Q: What does PBEsol give for rhombohedral La2CCl (R-3m)?
A: The maximum-to-minimum directional resistivity ratio is 4.23, the electron-phonon resistivity at 300 K along the direction of highest conductivity is 26.70 μΩ·cm, the electrical resistivity of a square nanowire 8 nm wide at 300 K is 42.1 μΩ·cm, the τ_Drude(300 K) is 10.4 fs, the plasma frequency (PBEsol) is 3.63 eV and the resistivity due to phonon scattering at 77 K, calculated with Ziman's formula is 5.26 μΩ·cm.

Q: What does phonons alone in r2SCAN, at 300 K give for Ni3Sn-type Mg0.75Cd0.25?
A: The r2SCAN electron mean free path at 300 K is 22.8 nm.

Q: What does r2SCAN give for Rb2SnF6 (P-3m1)?
A: The optical dielectric constant is 2.10, the lowest zone-centre optical mode frequency is 66 cm⁻¹ and the highest Γ-point phonon frequency including LO–TO splitting is 589 cm⁻¹.

Q: What does r2SCAN+rVV10 give for hexagonal KGaGe (P63/mmc)?
A: The calculated band gap Eg is 0.39 eV.

Task: estimate the PET-OMat, Reuss's bound at 300 K (on a structure that the potential relaxed and DFT didn't) result for orthorhombic CeNiAl2 (Cmcm).
Answer: KR (300 K, MLIP) 65 GPa

Experiment gives LiAlGe (F-43m) a volume of 17.81 Å³/atom (293 K, diffraction).
Q: What does r2SCAN give for LiAlGe (F-43m)?
A: The average volume per atom is 17.7 A^3/atom.

Q: What does HSE06 give for Rb2TeO3 (C2/m) (remark: without LO-TO splitting)?
A: The highest-frequency Γ mode without LO–TO splitting is 793 cm⁻¹.

Q: What does r2SCAN+rVV10 give for K4BeSb2 (R-3m)?
A: The average volume per atom is 39.7 A^3/atom.